DFT results

* Mg2SO (No. 65): r2SCAN+D3(BJ) volume 17.1 Å³/atom
* Ba2Y2AgAuSe2Te4 (No. 38): SevenNet-0 (machine-learned potential) volume 30.7 Å³/atom
* Ba4Zn (I4/m): PBEsol volume 46.2 Å³/atom
* orthorhombic lanthanum tantalate: PBEsol volume 13.5 Å³/atom; vs experiment: volume 13.72 Å³/atom (diffraction)
* InAl3P3As (No. 25), at a pressure of 4.5 GPa: r2SCAN volume 21.2 Å³/atom
* Cs2RuBrCl5 (No. 107): PBEsol volume 29.5 Å³/atom
* Ta3In (No. 123): LDA volume 17.9 Å³/atom
* cubic tungsten carbide: SCAN volume 10.3 Å³/atom; vs experiment: WC (P-6m2): volume 10.38 Å³/atom (300 K, diffraction)
* GeZr2S3Se3 (No. 156), biaxially strained by +1.5% in the (10-10) plane: vdW-DF2 volume 26.5 Å³/atom
* Sn2S2SeTe (No. 156): r2SCAN+rVV10 volume 26.1 Å³/atom
* Hf2Zr2CN3 (No. 156): HSE06 volume 12.0 Å³/atom
* YFeSi (P4/nmm): PBEsol volume 17.1 Å³/atom
* Nb2Ge (No. 129): PET-MAD-S 1.6 (machine-learned potential) volume 17.1 Å³/atom
* Sb2Se2Te (No. 166), -3% axial strain in the [11-20] direction: HSE06+D3(BJ) volume 26.5 Å³/atom; vs experiment: unstrained Sb2Se2Te (R3m): volume 28.79 Å³/atom (diffraction)
* MgHgZn2TeSe3 (No. 8): HSE06 volume 26.9 Å³/atom
* In6P5As (P-4m2): PBEsol volume 25.8 Å³/atom
* VIrSn (No. 216): PBEsol volume 18.2 Å³/atom
* La2Y2PSbBi2 (No. 10), biaxially strained by -1.2% in the (100) plane: PET-MAD-S 1.6 (machine-learned potential) volume 31.1 Å³/atom
* AgIr2Sn2 (No. 164): HSE06 volume 18.9 Å³/atom
* Li2MgGa (No. 225): PBEsol volume 16.2 Å³/atom
* In4Si3GeO14 (No. 166): PBEsol volume 9.8 Å³/atom
* Ru5Ge (No. 164): optPBE-vdW volume 14.3 Å³/atom
* Mg2ScTaO6 (R3), -0.75% biaxial strain in the (0001) plane: MACE-MPA-0 (machine-learned potential) volume 11.2 Å³/atom
* In3SbSe2 (Immm), at 0.5 GPa: LDA volume 25.1 Å³/atom
* KAgO2 (Pmmm): SCAN volume 15.5 Å³/atom
* TaSiC2 (No. 160): LDA volume 11.9 Å³/atom
* cubic calcium metagermanate perovskite: LDA volume 10.1 Å³/atom; vs experiment: CaGeO3 (Pnma): volume 10.32 Å³/atom (diffraction)
* FeNi3 (No. 139): r2SCAN volume 10.8 Å³/atom; vs experiment: FeNi3 (Pm-3m): volume 11.14 Å³/atom (diffraction)
* BaAg2SnS2Te2 (No. 5): PET-MAD-S 1.6 (machine-learned potential) volume 30.0 Å³/atom
* YNiAl5 (No. 123): BLYP volume 18.2 Å³/atom
* InAl4N3As2 (No. 160): vdW-DF2 volume 17.2 Å³/atom
* cubic ceria, biaxially strained by -0.8% in the (001) plane: optB88-vdW volume 13.8 Å³/atom; vs experiment: unstrained CeO2 (Fm-3m): volume 13.18 Å³/atom (298 K, diffraction)